{"compound": "In₅P₃Bi₂(100) surface", "space_group": "I-4m2, #119", "system": "film thickness 8.8 Å", "method": "DFT-r2SCAN", "ionization energy [eV]": 4.5}
{"compound": "In2SbBi", "space_group": "P21/m", "system": "(010) surface, 9.7 Å film", "method": "SCAN", "remark": "doubtful: it includes the strain energy of another functional's geometry", "surface energy [J/m²]": 0.5}
{"compound": "wurtzite MgTe(10-10) surface", "space_group": "P6₃mc, #186", "system": "film thickness 4.0 Å", "method": "DFT-PBEsol", "mean distance to the nearest neighbour [Å]": 2.720, "distance between the film's outermost nuclei [Å]": 1.999, "shortest distance between two atoms [Å]": 2.720}
{"compound": "MgIn₂HfO₆(11-20) surface", "space_group": "P-3m1, #164", "system": "film thickness 3.5 Å", "method": "DFT-r2SCAN", "ionization energy [eV]": 6.4}
{"compound": "KBiO₃(11-20) surface", "space_group": "R-3c, #167", "system": "film thickness 6.0 Å", "method": "DFT-PBE", "mean distance to the nearest neighbour [Å]": 2.195, "distance between the film's outermost nuclei [Å]": 5.404, "shortest distance between two atoms [Å]": 1.989}
{"compound": "ordered AlP₀.₂₅Sb₀.₇₅", "space_group": "I-42m, #121", "method": "DFT-PBEsol", "remark": "doubtful", "mean electronic relative permittivity": 11.29, "long-wavelength refractive index (mean over directions)": 3.359}
{"compound": "Si₂CGe", "space_group": "Pmn2₁, #31", "method": "DFT-PBE", "density of states within about 0.2 eV of the Fermi level [states/eV per atom]": 0.133}
{"compound": "Zr2SnPbH6", "space_group": "Amm2", "method": "DFT-PBE", "density [g/cm³]": 6.855, "mean distance to the nearest neighbour [Å]": 1.982, "lattice constant a [Å]": 5.776, "lattice constant b [Å]": 3.774, "lattice constant c [Å]": 11.43, "mean distance from Sn to its 2 nearest neighbours [Å]": 1.952}
{"compound": "Cu₃SbSe₄", "space_group": "I-42m, #121", "method": "DFT (LDA)", "density of states within about 0.4 eV of the Fermi level [states/eV per atom]": 0.387}
{"compound": "ScAuGa", "space_group": "P6₃mc, #186", "method": "DFT-PBE", "volume [Å³ per atom]": 19}
{"compound": "ordered Al₀.₅Ga₀.₅As(010) surface", "space_group": "Cm, #8", "system": "film thickness 6.0 Å", "method": "AM05", "computed band gap [eV]": 0.9}
{"compound": "ordered In₀.₅Ga₀.₅P₀.₅As₀.₅", "space_group": "P3m1, #156", "system": "Hg_In (next to 1 As and 3 P), x_Hg = 25%", "method": "DFT-PBE", "lattice constant a [Å]": 4.092, "lattice constant c [Å]": 13.77, "mean distance from the doped site to its 4 nearest neighbours [Å]": 2.591, "change in volume per atom [%]": -0.696}
{"compound": "Hf2ZrSe6", "space_group": "R-3", "system": "neutral Zr interstitial, 36-atom cell, from the pure elements", "method": "MACE-MPA-0 (machine-learned potential)", "remark": "doubtful: it includes the strain energy of another functional's geometry", "formation energy [eV]": -1.7}
{"compound": "NbWS4", "space_group": "P-6m2", "system": "neutral H interstitial, 24-atom cell", "method": "PBE+D3(BJ)", "largest shift of a host atom [Å]": 0.036}
{"compound": "α-Ca(110) surface", "system": "film thickness 11.7 Å", "method": "PBE+D3(BJ)", "work function [eV]": 2.8, "observed": "Ca (Fm-3m): work function 2.87 eV"}
{"compound": "inverse spinel MgGa₂O₄", "space_group": "Imma, #74", "system": "Zn_Ga (4-fold site), 1 in every 16 substituted", "method": "DFT-PBE", "substitution energy [eV]": 3.0}
{"compound": "La₂ScAlO₆(11-20) surface", "space_group": "R-3, #148", "system": "film thickness 8.4 Å", "method": "DFT-PBE", "surface energy [J/m²]": 1.0}
{"compound": "elpasolite Rb₂NaCoF₆", "method": "revPBE", "magnetic moment [μB per atom]": 0.4}
{"compound": "HfPdBi", "space_group": "I4mm, #107", "method": "DFT-PBE", "elastic Debye temperature [K]": 170.0}
{"compound": "PdNi", "system": "(100) slab, thickness ≈ 13 Å, indexed as {111} in the underlying cubic cell, Cu substituted for the outermost Pd", "method": "DFT-PBEsol", "work function [eV]": 5.0}
{"compound": "In5AlSb6", "space_group": "Cm", "system": "Cd substituting for In (site 1 of 5), 10% Cd", "method": "DFT-PBE", "lattice constant a [Å]": 20.29, "lattice constant b [Å]": 4.625, "lattice constant c [Å]": 9.252, "mean distance from the doped site to its 4 nearest neighbours [Å]": 2.824, "change in volume per atom [%]": -0.611}
{"compound": "ordered FeS₀.₅Se₀.₅", "space_group": "P4mm, #99", "system": "atomically thin sheet, 4 monolayers", "method": "rev-vdW-DF2", "remark": "doubtful", "density of states within about 0.2 eV of the Fermi level [states/eV per atom]": 0.630}
{"compound": "ThSiS", "space_group": "I4/mmm, #139", "system": "O_S, 1 in every 10 substituted", "method": "rev-vdW-DF2", "remark": "doubtful", "density of states within about 0.4 eV of the Fermi level [states/eV per atom]": 0.205}
{"compound": "ordered W₀.₂₅Mo₀.₇₅Se₀.₅Te₁.₅", "space_group": "Pmm2, #25", "system": "Teᵢ (q = 0), 24-atom host supercell, chemical potentials taken from the elemental phases", "method": "PET-MAD-S 1.6 (machine-learned potential)", "remark": "doubtful: it includes the strain energy of another functional's geometry", "formation energy [eV]": 3.5}